{"compound": "ordered Sn₀.₅Ge₀.₂₅Si₀.₂₅", "space_group": "C2", "system": "uniaxial strain ε = +2.4% along [100]", "method": "HSE06", "volume [Å³ per atom]": 28.0}
{"compound": "ferroelectric orthorhombic HfO₂", "system": "uniaxial strain ε = -1% along [010]", "experiment": "unstrained HfO2 (monoclinic, P21/c): band gap 5.7 eV", "method": "HLE16", "calculated band gap [eV]": 4.47}
{"compound": "ZrTiPt", "space_group": "Imma", "method": "PET-OMAD-S (machine-learned potential)", "remark": "without LO-TO splitting", "top optical phonon [cm⁻¹]": 319}
{"compound": "Ag2CuSn", "space_group": "Amm2", "method": "SG4", "energy of formation [eV per atom]": 0.12}
{"compound": "Cd2SSe", "space_group": "I41/amd", "system": "-0.75% biaxial strain in the (001) plane", "method": "CHGNet 0.3.0 (machine-learned potential)", "energy relative to the unstrained cell [meV/atom]": 0.272, "mean in-plane stress, positive in tension [GPa]": -0.175}
{"compound": "Li₂HgSiTe₄", "space_group": "I4̄2m", "method": "GGA-PBEsol", "energy of formation [eV per atom]": -0.42}
{"compound": "Ta₃MoSnP₃", "space_group": "Amm2", "system": "lattice parameters set to Ta₃MoAsP₃ values", "method": "r²SCAN", "mean distance to the nearest neighbour [Å]": 2.495, "mean distance from the Sn site to its 6 nearest neighbours [Å]": 2.670}
{"compound": "ordered Cs₀.₅Li₀.₅S", "space_group": "Imm2", "method": "r²SCAN", "remark": "doubtful: it relaxed to a cell whose proportions differ from the given one's by over 8%", "mean electron mass [electron masses]": 0.82}
{"compound": "HfPd₃", "space_group": "Pm3̄m", "experiment": "HfPd3 (P63/mmc): volume 15.57 Å³/atom (diffraction)", "method": "MACE-MPA-0 (machine-learned potential)", "volume [Å³ per atom]": 16.1}
{"compound": "rhombohedral perovskite KNbO₃", "method": "vdW-DF2", "calculated band gap [eV]": 2.22}
{"compound": "LaSc₂In₂Ga", "space_group": "I4/mmm", "method": "PET-OMat-S (machine-learned potential)", "volume [Å³ per atom]": 24.0}
{"compound": "Nb₂Pd₃", "space_group": "Immm", "method": "r²SCAN", "calculated band gap [eV]": 0.00}